{"formula": "O2SrTl2", "sg": "R-3m", "xc": "HSE06+D3", "calculated electronic band gap [eV]": 2.4}
{"formula": "In3Ga2Sn2", "sg": "C2/m", "case": "(100) surface, 5.1 Å film", "xc": "hybrid DFT (HSE06)", "calculated electronic band gap [eV]": 0.0}
{"formula": "Ga2S5", "sg": "C2/m", "xc": "revM06", "calculated electronic band gap [eV]": 3.6}
{"formula": "strontium yttrium tantalate", "sg": "P21/c", "case": "(010) surface plane, 11.7 Å film", "xc": "HISS+SOC", "calculated electronic band gap [eV]": 5.5, "measured": "bulk Sr2YTaO6 (P21/c): optical gap = 4.7 eV (at room temperature, from the onset of optical absorption)"}
{"formula": "germanium monosulfide", "sg": "P63mc", "case": "2D sheet, 1 layer", "xc": "hybrid DFT (HSE06)", "calculated electronic band gap [eV]": 3.3, "measured": "GeS (Pnma): band gap = 1.6 eV (nanostructure, 60 layers, absorption edge)"}
{"formula": "BrCl2RbSr", "sg": "P4/mbm", "case": "(101) surface plane, 7.0 Å film", "xc": "GW (G0W0 from r2SCAN)", "remark": "doubtful: the cells may differ in a second way, such as a distortion that only some of them made, so their differences needn't come from the stated change", "calculated electronic band gap [eV]": 7.6}
{"formula": "BaPd2Au", "sg": "R-3m", "case": "(11-20) surface, 6.9 Å film", "xc": "hybrid DFT (HSE06)", "calculated electronic band gap [eV]": 0.0}
{"formula": "S3Se7Sn3Zr2", "sg": "Cm", "case": "2D sheet, 2 layers", "xc": "DFT (LDA)", "calculated electronic band gap [eV]": 0.0}
{"formula": "Mn4P2U", "sg": "P42/mnm", "case": "(001) surface plane, 7.1 Å film", "xc": "DFT (r2SCAN)", "remark": "doubtful", "calculated electronic band gap [eV]": 0.0}
{"formula": "TiV3", "sg": "P4/nmm", "case": "(101) surface plane, 8.7 Å film", "xc": "HSE03", "calculated electronic band gap [eV]": 0.0}
{"formula": "Ba2F6Mg", "case": "slab model of the (100) surface, about 8 Å thick (on the ordered crystal's own axes)", "xc": "HISS", "calculated electronic band gap [eV]": 8.5}
{"formula": "AuGa", "case": "slab model of the (10-10) surface, about 10 Å thick, with Pb for the outermost Ga", "xc": "HSEsol+SOC", "calculated electronic band gap [eV]": 0.0}
{"formula": "CaIr2Zr", "sg": "P4/mmm", "case": "(110) surface plane, 11.4 Å film", "xc": "DFT (r2SCAN)", "calculated electronic band gap [eV]": 0.0}
{"formula": "AlGa2Mg3", "case": "slab model of the (010) surface, about 7 Å thick ({001} on the underlying tetragonal axes), with Ag for the outermost Mg", "xc": "HSE12+SOC", "calculated electronic band gap [eV]": 0.0}
{"formula": "YNbSi", "sg": "P4/nmm", "case": "(100) surface, 13.9 Å film", "xc": "DFT (r2SCAN)", "calculated electronic band gap [eV]": 0.0}
{"formula": "RuV3", "sg": "Cmcm", "case": "(001) surface plane, 10.4 Å film", "xc": "DFT (LDA)", "calculated electronic band gap [eV]": 0.0}